Simulation summary

crystal, symmetry, system, method, remark, result, measured
InSbS3, "Pnma, no. 62", -, DFT (PBEsol), -, mean electronic relative permittivity 10.35; long-wavelength refractive index (mean over directions) 3.218, -
Y2AgAuTe, P-6m2, at 3 GPa, WC, -, volume 24.7 Å³ per atom, -
InAlN2, P-4m2, at 3 GPa, HSE06@PBE, -, theoretical smallest direct gap 2.348 eV, "Al0.5In0.5N (alloy, wurtzite, P63mc): optical gap 2.56 eV (film, sputtered on sapphire, degenerate n-type 10^20-10^21 cm-3, Burstein-Moss shifted)"
LaO2, I41/amd, -, optB88-vdW, -, theoretical band gap 0.00 eV, -
rhombohedral BiBaO3, -, uniaxially strained by +0.8% along [0001], DFT (PBEsol), without LO-TO splitting, highest zone-center phonon 478 cm⁻¹, "unstrained BiBaO3 (monoclinic distorted perovskite, C2/m): highest zone-centre phonon 570 cm⁻¹ (Raman scattering)"
CuFr5O2Po, "P4/mmm, no. 123", -, r2SCAN meta-GGA, -, volume 40.9 Å³ per atom, -
MoSrO4, "R-3m, no. 166", lattice parameters set to SrUO4 values, DFT (PBEsol), doubtful: two programs disagree under PBEsol; without LO-TO splitting, highest zone-center phonon 744 cm⁻¹, "unstrained MoSrO4 (I41/a): highest zone-centre phonon 886 cm⁻¹ (powder, FT-Raman)"
WNb2HfP4, "Pmm2, no. 25", -, DFT (PBEsol), -, bulk modulus 201 GPa, -
CuCaSb, "P63/mmc, no. 194", -, AM05, -, density of states within about 0.2 eV of the Fermi level 0.097 states/eV per atom, -
IrSr2H5, "I4mm, no. 107", -, DFT (PBEsol), -, elastic constant C13 24.91 GPa; elastic constant C33 93.89 GPa; elastic constant C44 26.69 GPa; Poisson's ratio (Hill average) 0.239; longitudinal speed of sound in a polycrystal 3.866 km/s; transverse speed of sound in a polycrystal 2.263 km/s, -
Zr3SiS, "Cmcm, no. 63", -, MACE-MPA-0 (machine-learned potential), -, bulk modulus 137 GPa, -
Ca5Se4Te, "I4/m, no. 87", (001) in-plane biaxial strain of -1%, DFT (PBEsol), without LO-TO splitting, highest zone-center phonon 232 cm⁻¹, -